Calculated properties

At the r2SCAN+rVV10 level, Ca3BeCdAs2S2 (R-3m) shows a bulk modulus K of 63 GPa.
According to r²SCAN, Pd₂CsAs₂ (001) (I4/mmm) has a vacuum work function of 0.9 eV.
According to r2SCAN+rVV10, Ba₄AsTe₂Br (I4/mmm) has a formation energy from the elements of -2.0 eV/atom.
According to r²SCAN, NiRh2 (Immm) has a V/N of 13 Å3/atom.
At the r²SCAN level, NbSbO₄ (Pna2₁) shows a calculated VBM–CBM gap of 3.0 eV. When it is measured, the band gap is 3.1 eV (powder, diffuse reflectance).
At the r²SCAN level, Fe₂ZrSi₂ (I4/mmm) shows a total magnetic moment per atom of 0.0 μB per atom.
According to r²SCAN, AlZr₂Ge₂Sb (Cmcm) has a bulk modulus K of 107 GPa.
At the r2SCAN+rVV10 level, Cd₂Sb₃I (C2/c) shows a hydrogenic donor binding energy of 15.3 meV, a donor Bohr radius of 29.0 angstrom and a static relative permittivity ε_r screening a point charge of 16.1.
At the r²SCAN level, Zr₁₁Lu₂C₁₂ (R3̄m) shows a formation energy from the elements of -0.9 eV/atom.
At the HSE06 level, SrCuAuO4 (C2/c) shows a formation energy from the elements of -1.1 eV/atom.
According to HSE06, AuGaTe2 (I-42d) has a calculated smallest direct band-gap energy E_g,dir of 0.25 eV.
According to r²SCAN, pyrochlore Ir₂La₂O₇ (species: H2 La2O3) has an energy release (−ΔE) on reactive uptake of H₂ of 2.04 eV per molecule, a first-step gravimetric H₂ capacity of 0.20 %, an energy given off on taking up solid La2O3 of 0.35 eV per formula unit of La₂O₃ and a first-step gravimetric La₂O₃ capacity of 51.4 %.
According to r2SCAN+rVV10, Ir₈Sr₃NaKSi₈ (I4mm) has a total magnetic moment per atom of 0.0 μB per atom.
At the r²SCAN level, TaHfC₂ (R3̄m) shows a total magnetic moment per atom of 0.0 μB per atom.
According to r2SCAN+rVV10, TaZnSr₂O₅F (Pc) has a calculated smallest direct band-gap energy E_g,dir of 4.53 eV.
According to r²SCAN, the (130) surface of Sc4Os3In (Cmmm) has a vacuum work function of 4.0 eV.
According to HSE06, Ti₃GaTl₉O₁₂ (Pm) has a calculated smallest direct band-gap energy E_g,dir of 2.71 eV and a calculated band-gap energy (incl. SOC) of 2.28 eV.
At the r²SCAN level, layered perovskite In₂La₂BaO₇ (110) shows a surface formation energy of 1.1 J/m².
At the r²SCAN level, Nb₄TbS₈ (P6₃/mmc) shows a bulk modulus K of 77 GPa.
At the r2SCAN+rVV10 level, BeAl2SiO6 (P-1) shows a V/N of 10 Å3/atom.
At the r²SCAN level, IrRu₃ (R3̄m) shows a shear modulus G of 207 GPa and a Young's modulus of elasticity of 520 GPa.
According to r²SCAN, GdLa₁₇O₂₄ICl₅ (P1) has a shear modulus G of 21 GPa and a Young's modulus of elasticity of 56 GPa.
At the HSE06 level, Ba3ScHfZrO8F (Amm2) shows a calculated VBM–CBM gap of 4.9 eV.
At the HSE06 level, Si(CN₂)₂ (silicon dicarbodiimide) (P4̄n2) shows a calculated smallest direct band-gap energy E_g,dir of 5.53 eV.